DFT results

Crystal	Symmetry	Case	Method	Remark	Result	measured
cubic GaV4S8	No. 216	-	LDA	-	μ_spin(V) 0.00 μB	GaV4S8 (rhombohedral lacunar spinel, R3m): ordered moment 0.22 μB (for V, 1.5 K, powder neutron diffraction)
galena (lead sulphide)	No. 225	-	HSEsol	-	Γ-point TO mode frequency 58.7 1/cm	zone-centre TO phonon 67 cm⁻¹ (NaCl type, 77 K)
monoclinic NaV2O4	No. 15	-	BEEF-vdW	-	a-axis length 11.853 angstrom; b-axis length 5.811 angstrom; c 5.078 angstrom; angle β between lattice vectors a and c 105.17 °	-
orthorhombic CaCl2	Pnnm	-	GGA-PBEsol	-	formation energy from the elements -2.46 eV atom⁻¹	formation enthalpy -190 kcal/mol, or -2.746 eV/atom
wulfenite (PbMoO4)	I41/a	-	GGA-PBEsol	-	electronic part of the relative permittivity (εel) 5.47	-
monoclinic BaSnS2	No. 14	cell and ions relaxed in r2SCAN+rVV10	QSGW	-	calculated band gap 3.14 eV	band gap 2.4 eV (monoclinic)
thenardite-type cadmium orthosilicate	-	-	optB88-vdW, Reuss's bound, as under hydrostatic pressure	-	bulk modulus B0 113 GPa	bulk modulus 119.2 GPa (single crystal, 298 K, single-crystal X-ray diffraction in a diamond-anvil cell to 9.51 GPa)
Tl3AsS4	Pnma	-	GGA-PBEsol	-	volume per atom 26.6 Å^3/atom	volume 27.39 Å³/atom (diffraction)
hexagonal AlTi4N3	No. 194	-	GGA-PBE	-	isotropic shear modulus 151 GPa; aggregate Young's modulus 361 GPa; Poisson's ratio of a randomly oriented polycrystal 0.197; elastic stiffness c11 405 GPa; elastic stiffness c12 101 GPa; elastic stiffness c13 102 GPa	shear modulus 127 GPa (polycrystal, under 1 vol% TiN), Young's modulus 310 GPa (polycrystal, under 1 vol% TiN), Poisson's ratio 0.22 (polycrystal, 295 K, ultrasonic pulse-echo)
CaC2-type strontium dicarbide	-	-	BLYP	-	a-axis length 4.194 angstrom; c 6.846 angstrom	a = 4.11, c = 6.68 Å (tetragonal)
monoclinic Li2In2GeSe6	No. 9	-	MS2	-	calculated band gap 1.67 eV	band gap 2.3 eV (powder)
α-molybdic oxide	-	-	PBE+U	it relaxed far from the starting structure	formation energy from the elements -1.90 eV atom⁻¹	formation enthalpy -753.6 kJ/mol
tetragonal C12A7	No. 82	-	LDA	-	formation energy from the elements -3.35 eV atom⁻¹	Ca12Al14O33 (I-43d): formation enthalpy -19430 kJ/mol (298 K)
hexagonal Cs2W3O9(TeO3)	No. 173	-	rVV10, Reuss's bound, as under hydrostatic pressure	-	bulk modulus B0 52 GPa	-
Nd3Ni13B2	P6/mmm	-	rVV10	4f moments left out	magnetic moment per atom 0.07 Bohr magnetons per atom	Nd3Ni13B2 (phase not stated): saturation moment per atom 0.381 μB (4.2 K, at 9 T)
monoclinic Ba(IO3)2·H2O	No. 15	-	GGA-PBEsol	-	formation energy from the elements -1.12 eV atom⁻¹	formation enthalpy -1337 kJ/mol for Ba(IO3)2(H2O) (monoclinic, 298 K)
ErFeO3 orthoferrite	-	-	HSEsol	-	formation energy from the elements -2.88 eV atom⁻¹	formation enthalpy -1397 kJ/mol (compiled experimental thermochemistry)
Tb3Fe5O12	Ia-3d	-	r²SCAN+rVV10	-	elastic stiffness c33 279 GPa; elastic stiffness c44 74.9 GPa; elastic stiffness c66 74.9 GPa	-
BaZnF4	Cmc21	-	GGA-PBE	-	isotropic shear modulus 22.4 GPa; aggregate Young's modulus 59.2 GPa; Poisson's ratio of a randomly oriented polycrystal 0.324; elastic stiffness c11 118 GPa; elastic stiffness c12 40.8 GPa; elastic stiffness c13 59.9 GPa	-
fluorite-type AuIn2	-	-	r²SCAN0	-	volume per atom 23.0 Å^3/atom	volume 22.91 Å³/atom (diffraction)
CeSi	Pnma	-	HSE	-	μ_spin(Ce) 1.15 μB	-
trigonal Pt2Al3	No. 164	-	r²SCANh	-	volume per atom 15.8 Å^3/atom	-
calcite-type nickel(II) carbonate	-	-	optB86b-vdW	-	formation energy from the elements -1.22 eV atom⁻¹	formation enthalpy -680 kJ/mol (298 K)
skutterudite rhodium triantimonide	-	r2SCAN-optimized structure	TASK	-	calculated band gap 0.00 eV	-